DFT results

With r²SCAN, of the electrons alone, at long wavelengths, we obtain for KSn2F5 [P3] a n of 1.719 and an optical anisotropy Δn of 0.108.
With r²SCAN, from the optical spectrum, we obtain for PbPo6Te2 [R-3, no. 148] an intraband plasma frequency of 6.74 eV.
Calculations on LiZn2GaO4 [I-42m] with HSE06 yield a theoretical band gap Eg of 3.58 eV.
Calculations on CsRbLiBiO4 [Cmc21, no. 36] with r2SCAN yield a ΔHf of -1.44 eV atom⁻¹.
With r²SCAN+rVV10, we obtain for Zr2SnO6 [C2/m, no. 12] a ΔHf of -3.04 eV atom⁻¹.
With r2SCAN, we obtain for ScRu2Sb [Fm-3m, no. 225] (remark: metallic, and in good metals electrons carry most of the heat) a Debye sound velocity of 3.85 km s⁻¹, a longitudinal sound velocity along the fastest direction of 6.15 km s⁻¹, a slowest speed of sound in any crystal direction of 3.39 km s⁻¹, a polycrystalline acoustic impedance of 58.1 MRayl and a minimum lattice thermal conductivity at 300 K (Cahill model) of 0.99 W/(m·K).
With PBEsol, we obtain for NaLaS2 [Fd-3m] a fully quasi-harmonic average linear thermal expansivity at 300 K using the PBEsol functional of 20.5 10⁻⁶/K and a fraction of the positive contribution to thermal expansion canceled by modes with negative Grüneisen parameters at 300 K (PBEsol) of 1 %.
Calculations on Be2C [Fm-3m, no. 225] with r²SCAN, quasi-harmonic to first order yield a r2SCAN-calculated average linear thermal expansivity at T = 300 K of 7.2 10⁻⁶/K, a r2SCAN average linear TEC in the range 300–1000 K of 11.1 10⁻⁶/K and a thermodynamic Gruneisen parameter γth at T = 300 K from the r2SCAN meta-GGA of 1.36. As measured, it has a linear thermal expansion coefficient of 10.5 10⁻⁶/K (cubic).
Calculations on La5Ru3Al2 [I213] with PBEsol yield a fully quasi-harmonic average linear thermal expansivity at 300 K using the PBEsol functional of 10.7 10⁻⁶/K and a proportion of the expansion from γ > 0 modes offset by γ < 0 modes at 300 K in PBEsol of 0.0 %.
Calculations on La2Os2I [P63/mmc, no. 194] with r²SCAN+rVV10 yield a theoretical density of 9.09 g cm⁻³, a signed distance to the hull of all other phases (positive above) of -40 meV atom⁻¹, a cohesive energy (E_coh) of 6.08 eV atom⁻¹ and a D(EF) of 1.16 per eV per atom.
With r²SCAN+rVV10, we obtain for LiPO3 [Pna21, no. 33] a volume of 13.5 A^3/atom. In experiments on LiPO3 (P21/c), the volume is 11.91 Å³/atom (diffraction).
With r²SCAN+rVV10, we obtain for SCl4 [P-1, no. 2] a theoretical density of 2.35 g cm⁻³, a signed distance to the hull of all other phases (positive above) of 59 meV atom⁻¹ and a cohesive energy (E_coh) of 1.95 eV atom⁻¹.
Calculations on Li2AgB [P-3m1, no. 164] with r2SCAN yield a ΔHf of -0.13 eV atom⁻¹.
With HSE06, we obtain for BiAlB2S6 [P1, no. 1] a theoretical band gap Eg of 2.69 eV.
Calculations on Li2MgAl2 [R-3m] with PBEsol yield a ΔHf of -0.09 eV atom⁻¹.
Calculations on SrSn2P2 [R-3m] with HSE06 yield a net magnetic moment μ of 0.00 Bohr magnetons per atom.
With r2SCAN, we obtain for TiVZnB2 [Amm2, no. 38] a ΔHf of -0.66 eV atom⁻¹.
With PBEsol, we obtain for Na3Li4Be3Cl13 [P63, no. 173] a volume of 21.6 A^3/atom.
With PBEsol, quasi-harmonic to first order, we obtain for SmRhSi3 [I4mm, no. 107] a PBEsol mean coefficient of linear thermal expansion (CLTE) between 300 and 1000 K of 9.7 10⁻⁶/K, a mean linear thermal expansivity at 300 K calculated with the PBEsol functional of 9.0 10⁻⁶/K, a thermodynamic Gruneisen parameter γth from PBEsol at T = 300 K of 1.59 and a PBEsol temperature derivative of pressure at constant volume at 300 K of 3.49 MPa/K.
With r2SCAN, we obtain for WO2Br2 [Cc, no. 9] a high-frequency dielectric constant of 5.27.
With r2SCAN, we obtain for NaPdTe [F-43m, no. 216] a theoretical density of 6.35 g cm⁻³, a signed distance to the hull of all other phases (positive above) of 168 meV atom⁻¹, a cohesive energy (E_coh) of 3.05 eV atom⁻¹ and a D(EF) of 0.64 per eV per atom.
Calculations on ScInSi2Te6 [R3, no. 146] with r2SCAN yield an effective electron mass mn* in the direction of lowest mass of 0.32 m_0, a conduction-band density of states effective mass of 2.27 m_0, an energy separation to the next conduction band at the CBM of 0.54 eV, a smallest vertical gap to the next band up among states near the conduction band edge of 0.47 eV, a hole effective mass in the lightest direction of 0.91 m_0 and a maximum eigenvalue of the hole effective-mass tensor of 4.00 m_0.
Calculations on beta-Mg3As2 [P-3m1, no. 164] with r²SCAN, of the electrons alone, at long wavelengths yield a n of 2.981 and an optical anisotropy Δn of 0.153.
Calculations on ZrPdGa [P-62m, no. 189] with r2SCAN yield a spectral width of the hyperbolic region of 0.30 eV, a chroma of 6, a L* of 80, a CIELAB a* of -2, a b* value of 6 and a minimum plasma energy over polarizations of 0.93 eV.